formula & symmetry & system & measured & theory & remark & formation enthalpy [eV atom⁻¹] \\
\hline
NbSeSBr2 & C2/m, monoclinic & free-standing 2D crystal, 1 ML & - & DFT-r2SCAN & doubtful: it includes the strain energy of another functional's geometry & -1.03 \\
β-Si3N4 & P63/m & - & formation enthalpy -828 kJ/mol, or -1.226 eV/atom (powder, 298.15 K, fluorine combustion calorimetry) & DFT-PBE & - & -1.09 \\
YScTa2O8 & P2 & - & - & MACE-MPA-0 (machine-learned potential) & - & -3.39 \\
MoN (molybdenum mononitride) & P6_3/mmc, hexagonal & - & MoN (phase not stated): formation enthalpy -70 kJ/mol, or -0.363 eV/atom & DFT-PBE & - & -0.39 \\
In6P5As & R3, rhombohedral & - & - & PBE+D3(BJ) & doubtful: it includes the strain energy of another functional's geometry & -0.17 \\
Nb2SnWS4Se4 & Pmm2, orthorhombic & - & - & DFT-r2SCAN & doubtful: it includes the strain energy of another functional's geometry & -0.65 \\
InS (indium monosulfide) & R3m, rhombohedral & - & InS (Pnnm): formation enthalpy -133.9 kJ/mol, or -0.6939 eV/atom (298 K) & LAK & doubtful: it includes the strain energy of another functional's geometry & -0.82 \\
SnPtS4 & C2/m, monoclinic & - & - & DFT (LDA) & doubtful: it includes the strain energy of another functional's geometry & -0.53 \\
HfZrSi2O8 & I-4m2 & - & - & DFT-PBEsol & - & -3.28 \\
TiGe2O6 & C2, monoclinic & - & - & SevenNet-l3i5+D3(BJ) (machine-learned potential) & - & -2.08 \\
Mg6TeSe5 & P31m, trigonal & - & - & DFT (LDA) & - & -1.11 \\
In2Ga3AlAsP5 & P1 & - & - & rSCAN & doubtful: it includes the strain energy of another functional's geometry & -0.49 \\
Zn5S2Se2Te & I-4m2, tetragonal & - & - & AM05 & - & -0.55 \\
ScTaGe4 & F222, orthorhombic & - & - & DFT-PBE & - & -0.33 \\
WMoTe4 & Pmma & sheet, 1 layer & - & PET-OMAD-S (machine-learned potential) & doubtful: it includes the strain energy of another functional's geometry & -0.12 \\
As2Se3 (arsenic selenide) & C2/m, monoclinic & free-standing 2D crystal, 1 ML & - & SCAN & doubtful: it includes the strain energy of another functional's geometry & -0.09 \\
Ga2AlPAs2 & P3m1, trigonal & - & - & DFT-r2SCAN & doubtful: it includes the strain energy of another functional's geometry & -0.53 \\
CdHgS2 & P3m1 & - & - & DFT-PBE & - & -0.40 \\
Sn2STe3 & P2/m & - & - & PBE+D3(BJ) & - & -0.19 \\
Hf3VO8 & C2/m, monoclinic & - & - & DFT-r2SCAN & doubtful: it includes the strain energy of another functional's geometry & -3.42 \\
NaLi3Al4O8 & C2, monoclinic & - & - & DFT-PBEsol & - & -2.73 \\
sinoite (disilicon dinitride oxide) & - & - & formation enthalpy -887.5 kJ/mol (sinoite, 298.15 K) & DFT (LDA) & doubtful: it includes the strain energy of another functional's geometry & -2.07 \\
In2SeS & R3m, rhombohedral & free-standing 2D crystal, 1 ML & - & r2SCAN+D3(BJ) & - & -0.65 \\
KLiBi2Al2Ta2O12 & I4mm, tetragonal & - & - & DFT-PBEsol & doubtful: it includes the strain energy of another functional's geometry & -2.48 \\
MgCdZn2O4 & Pm & - & - & revPBE & doubtful: it includes the strain energy of another functional's geometry & -1.48 \\
zinc-blende AlAs & F-43m & - & formation enthalpy -116.3 kJ/mol (298.15 K) & PET-MAD-S 1.6+D3(BJ) (machine-learned potential) & - & -0.60 \\
ZnHgIn4S8 & F-43m, cubic & - & - & DFT-PBE & - & -0.52 \\
Ni4BiAs3P4 & P1, triclinic & - & - & DFT-PBEsol & - & -0.28 \\
Zn5S3Se2 & Cm & - & - & DFT-r2SCAN & - & -0.93 \\
Tl2BiSbSe4 & C2/m, monoclinic & - & - & DFT-PBEsol & - & -0.38 \\
B2 HfOs & - & - & formation enthalpy -93.4 kJ/mol & DFT-PBE & doubtful: it includes the strain energy of another functional's geometry & -0.63 \\
Cs3SnPb2I9 & P-3m1 & - & - & DFT-r2SCAN & - & -1.27 \\